Calculated properties

## Mn$_{3}$Ta$_{2}$O$_{8}$ (I4$_{1}$/a)
r2SCAN+U results
spin moment of Mn: 4.30 μB

## rutile MnF$_{2}$
r2SCAN+rVV10, with HSE06's ε∞ results
static dielectric constant: 7.6

## SmScO3 (Pnma), on the r2SCAN structure
r2SCAN with independent particles and HSE06's gap, at long wavelengths results
refractive index: 2.02
birefringence: 0.0497
experimental value: SmScO3 (Pnma): refractive index 2.07 (film, ellipsometry at 400 nm)

## rock-salt LiCl (Fm-3m)
RPBE results
highest phonon at Γ with LO-TO splitting: 368 cm⁻¹
LO phonon at Γ: 368 cm⁻¹
experimental value: zone-centre LO phonon 398 cm⁻¹ (NaCl type, infrared reflectivity oscillator fit)

## FeB-type YNi (Pnma)
BLYP results
volume: 21.0 Å³ per atom
experimental value: volume 20.34 Å³/atom (diffraction)

## claudetite (As$_{2}$O$_{3}$), geometry from r2SCAN plus rVV10 nonlocal correlation
RPA results
cohesive energy: 3.96 eV per atom
experimental value: cohesive energy 4.1007 eV per atom (claudetite, 0 K)

## Sr3Cr2O8 (R-3m)
r2SCAN+rVV10 results
cohesive energy: 5.54 eV per atom

## orthorhombic PrScO$_{3}$
DFT (PBE) results
formation energy: -3.45 eV per atom

## Ba$_{2}$BiFeS$_{5}$ (Pnma)
r2SCAN0 results
Debye temperature: 225 K

## FeAl$_{2}$O$_{4}$ (Fd$\bar{3}$m)
vdW-DF2 results
spin moment of Fe: 3.19 μB

## BaY2CuO5 (Pnma)
revPBE+D3 results
spin moment of Cu: 0.55 μB
experimental value: ordered moment 0.55 μB (orthorhombic Pnma, for Cu, neutron diffraction)

## yellow InCl
r2SCAN+D4 results
formation energy: -1.01 eV per atom
experimental value: formation enthalpy -186.2 kJ/mol (298.15 K)